First-principles data

Experiment gives InTe (Fm-3m) a volume of 29.22 Å³/atom (diffraction). Within PBE+D3(BJ), InTe in Fm-3m is found to have a V/N of 29.5 Å³ per atom.

trigonal Co5Pt2Cu in P3m1, trigonal was studied in PET-OMat-S (machine-learned potential), where its compression modulus equals 188 GPa.

tetragonal Pb4C3Ge in P-4m2, tetragonal (biaxially strained by +3% in the (001) plane) was studied in PBE+D3(BJ), where its density of states within about 0.2 eV of the Fermi energy equals 0.212 states/eV per atom.

NaLiBi2O6 in R3 was studied in vdW-DF, where its theoretical min. direct gap equals 0.657 eV.

cubic perovskite CsHgF3 (biaxially strained by -1% in the (001) plane) was studied in HSE06+D3(BJ), where its theoretical min. direct gap equals 4.533 eV.

Within DFT-PBEsol, Fe2AlO4 spinel in Fd-3m is found to have a V/N of 10.2 Å³ per atom.

AsNbO4 in P-1 was studied in DFT-r2SCAN, where its theoretical VBM–CBM gap equals 2.61 eV.

Within DFT-PBE, Ru3Sb in Pmmn is found to have a ΘD (elastic) of 329.1 K.

beta-NaFeO2-type MgSiN2 (biaxially strained by -0.8% in the (001) plane) was studied in PBEsol+D3, where its CBM effective mass equals 0.34 m_0.

cubic Ni2ZnGe in Fm-3m, cubic (under 3 GPa pressure) was studied in DFT-PBE, where its lowest zone-center optical phonon frequency (negative if imaginary) equals 144.1 cm⁻¹.

NbAu2 in P6/mmm (at 3 GPa) was studied in rSCAN (remark: doubtful), where its Fermi-surface average of vF equals 6.428 10⁵ m/s.

Within PBE+U, trigonal Li6VMn2F18 in P321, trigonal is found to have an a-axis lattice constant of 8.579 angstrom and a c-axis lattice parameter of 4.665 angstrom.

trigonal ZrTiVN3 in P3m1, trigonal (+1.6% axial strain in the [1-100] direction) was studied in PET-OMAD-S (machine-learned potential), where its V/N equals 9.9 Å³ per atom.

Within HSE06+D3(BJ)-ATM, InGa3As4 in P-43m (-1.2% biaxial strain in the (001) plane) (remark: doubtful: it includes the strain energy of another functional's geometry) is found to have a strain energy of -0.911 meV/atom.

Within DFT (LDA), wurtzite CdO in P63mc, hexagonal (remark: doubtful) is found to have a VRH shear modulus G of 14.68 GPa, an E_VRH of 42.17 GPa, a C11 of 144.2 GPa, a C12 of 114.5 GPa, a C13 of 100.6 GPa and a C33 of 107.5 GPa.

CaMgCd2Cl8 in P2/m was studied in PBE+D3(BJ), where its minimum distance from Cd to its nearest neighbors equals 2.642 angstrom and its maximum first-shell bond length around cadmium equals 2.677 angstrom.

CoPt2NiSi4 in Pm (+2% uniaxial strain along [001]) was studied in PET-OMat-S (machine-learned potential), where its V/N equals 13.6 Å³ per atom.

CaCu5-type LaCu5 in P6/mmm, hexagonal was studied in DFT (LDA), where its density of states within about 0.2 eV of the Fermi energy equals 0.681 states/eV per atom.

Within DFT-r2SCAN, C15 NaPt2 in Fd-3m (at 2.5 GPa) is found to have a density of states within about 0.2 eV of the Fermi energy of 0.350 states/eV per atom.

When Pt3Mn (Pm-3m) is measured, the volume is 14.83 Å³/atom (diffraction). Within DFT-PBE, L12 Pt3Mn in Pm-3m, cubic (AFM, alternating (110) planes) is found to have a V/N of 15.1 Å³ per atom.

orthorhombic NiCoF2Cl2 in Cmmm, orthorhombic was studied in DFT (LDA), where its max. atomic spin moment ms equals 2.222 μB.

trigonal InGa3Se3S in P3m1, trigonal was studied in r2SCAN+rVV10, where its V/N equals 25.0 Å³ per atom.

As measured, unstrained NbCrN (P4/nmm) has a volume of 11.36 Å³/atom (diffraction). Within DFT-PBE, Z-phase NbCrN (biaxially strained by -1.5% in the (001) plane) is found to have a V/N of 11.0 Å³ per atom.

ScBa2TaO6 in Amm2 was studied in DFT-r2SCAN, where its density equals 7.012 g/cm³, its average nearest-neighbor distance equals 2.152 angstrom, its a-axis lattice constant equals 8.316 angstrom, its lattice constant b equals 5.825 angstrom, its c-axis lattice parameter equals 5.833 angstrom and its average nearest-neighbor distance at the 3-coordinate Ba site equals 2.802 angstrom.